Calculated properties

In experiments on Ba5P4 (Pnma), the volume is 32.10 Å³/atom (diffraction). We ran CHGNet 0.3.0+D3(BJ) (machine-learned potential) on Ba$_5$P$_4$ (space group Cmce) and found that its atomic volume is 31.7 Å3/atom.